{"compound": "Zr₃In", "space_group": "Pmmm, No. 47", "method": "WC", "calculated energy band gap [eV]": 0.0}
{"compound": "LiAgIn₂Se₂S₂", "space_group": "C2, No. 5", "method": "HSE12s", "harmonic mean of the directional hole effective masses [m_0]": 0.498, "shear modulus (VRH average) [GPa]": 16.88, "Hill-averaged Young's modulus [GPa]": 44.79, "largest normal-mode wavenumber at the simulation cell's Brillouin-zone center [cm-1]": 333.3, "ΔH_mix relative to LiAgIn₂S₄ (I4̄) and LiAgIn₂Se₄ (I4̄) [meV/atom]": 3.874, "Poisson's ratio νH in the Hill approximation": 0.327}
{"compound": "Mg₃Y₂Mn", "space_group": "P4/mmm, No. 123", "method": "DFT-PBEsol", "magnetic moment per atom [μ_B/atom]": 0.6}
{"compound": "LaAgOS", "space_group": "Cmme, No. 67", "method": "DFT-PBEsol", "bulk modulus B [GPa]": 80}
{"compound": "LuTaAs₂", "space_group": "P6₃/mmc, No. 194", "method": "DFT-r2SCAN", "remark": "without LO-TO splitting", "top zone-centre optical mode [cm-1]": 247}
{"compound": "ordered Hg₀.₅Cd₀.₅Se", "space_group": "R3m, No. 160", "method": "DFT-r2SCAN", "mean atomic volume [A^3/atom]": 29}
{"compound": "Ru₃Zn₂Si", "space_group": "Cmmm, No. 65", "method": "DFT-r2SCAN", "crystal density [g/cc]": 9.809, "average nearest-neighbour interatomic distance [Å]": 2.500, "unit-cell parameter a [Å]": 4.212, "length of lattice vector b [Å]": 12.72, "length of lattice vector c [Å]": 2.921, "average distance from the Zn site to its 14 nearest neighbors [Å]": 2.754}
{"compound": "GeSi7", "space_group": "Pmm2", "method": "PET-OMAD-S (machine-learned potential)", "shear modulus (VRH average) [GPa]": 49.10, "Hill-averaged Young's modulus [GPa]": 123.5, "Poisson's ratio νH in the Hill approximation": 0.258, "HV (empirical estimate) [GPa]": 7.414, "isotropic aggregate VP [km/s]": 7.396, "transverse wave speed cT in a polycrystalline solid [km/s]": 4.225}
{"compound": "hexagonal FeGe", "space_group": "P6/mmm", "system": "-1.2% uniaxial strain along [1-100]", "method": "DFT-PBEsol", "remark": "without LO-TO splitting", "top zone-centre optical mode [cm-1]": 351, "lab value": "unstrained FeGe (cubic B20, P213): highest zone-centre phonon = 290 cm⁻¹ (single crystal, far-infrared reflectivity)"}
{"compound": "Cu₂InGaTe₄", "space_group": "I4̄2m, No. 121", "system": "+1.5% isotropic strain within the (001) plane", "method": "DFT-r2SCAN", "remark": "without LO-TO splitting", "top zone-centre optical mode [cm-1]": 208}
{"compound": "CaNi₃Al₂", "space_group": "P6/mmm, No. 191", "method": "DFT-r2SCAN", "mean atomic volume [A^3/atom]": 15}
{"compound": "Ta5Mo3", "space_group": "P4/mmm", "method": "vdW-DF2", "mean atomic volume [A^3/atom]": 18}
{"compound": "MgPb₂S₂Se", "space_group": "Immm, No. 71", "method": "r2SCAN+rVV10", "ΔHf [eV/atom]": -1.0}
{"compound": "cinnabar-type HgO", "method": "rVV10", "remark": "doubtful: two programs disagree under rVV10", "calculated energy band gap [eV]": 1.1, "lab value": "HgO (Pnma): band gap = 2.21 eV (300 K)"}
{"compound": "Hf₆PtAl₂", "space_group": "P6̄2m, No. 189", "system": "-1% isotropic strain within the (112̄0) plane", "method": "DFT-r2SCAN", "density of electronic states g(E) within roughly 0.2 eV on either side of the Fermi level [states/eV per atom]": 0.722, "total energy per atom referenced to zero strain [meV/atom]": 2.864, "mean in-plane stress (negative in compression) [GPa]": -2.364}
{"compound": "wurtzite BP", "system": "uniaxial strain ε = -0.8% along [112̄0]", "method": "GFN1-xTB (tight binding)", "total energy per atom referenced to zero strain [meV/atom]": 0.831, "applied uniaxial stress (σ > 0 for tension) [GPa]": -2.800}
{"compound": "Sr2OIBr", "space_group": "Ima2", "system": "+1.5% biaxial strain in the (100) plane, other dimensions held", "method": "vdW-DF-cx", "total energy per atom referenced to zero strain [meV/atom]": 2.735, "mean in-plane stress (negative in compression) [GPa]": 0.937}
{"compound": "MnRh2Ga", "space_group": "Fm-3m", "system": "+1.5% uniaxial strain along [001]", "method": "DFT (LDA)", "magnetic moment per atom [μ_B/atom]": 1.0}
{"compound": "BaZnGa₂Mg", "space_group": "I4̄m2, No. 119", "method": "DFT-HSE06", "remark": "doubtful: it includes the strain energy of another functional's geometry", "ΔHf [eV/atom]": -0.3}
{"compound": "Na3As", "space_group": "Pm-3m", "method": "DFT-r2SCAN", "mean atomic volume [A^3/atom]": 44, "lab value": "Na3As (P63/mmc): volume = 25.17 Å³/atom (diffraction)"}
{"compound": "CsNaMg₂P₂", "space_group": "P4mm, No. 99", "method": "DFT-PBEsol", "remark": "doubtful", "εs": 13}
{"compound": "Al₂B₃N₅", "space_group": "R3m, No. 160", "system": "at 10 GPa", "method": "DFT-PBEsol", "calculated energy band gap [eV]": 2.5}
{"compound": "Pb₂NiN₂", "space_group": "I4/mmm, No. 139", "system": "cell parameters taken from Ca₂NiN₂", "method": "DFT-r2SCAN", "density of electronic states g(E) within roughly 0.4 eV on either side of the Fermi level [states/eV per atom]": 0.758, "largest normal-mode wavenumber at the simulation cell's Brillouin-zone center [cm-1]": 497.3}
{"compound": "Ti₃Pt₂Au", "space_group": "P4/mmm, No. 123", "method": "OFR2", "mean atomic volume [A^3/atom]": 16}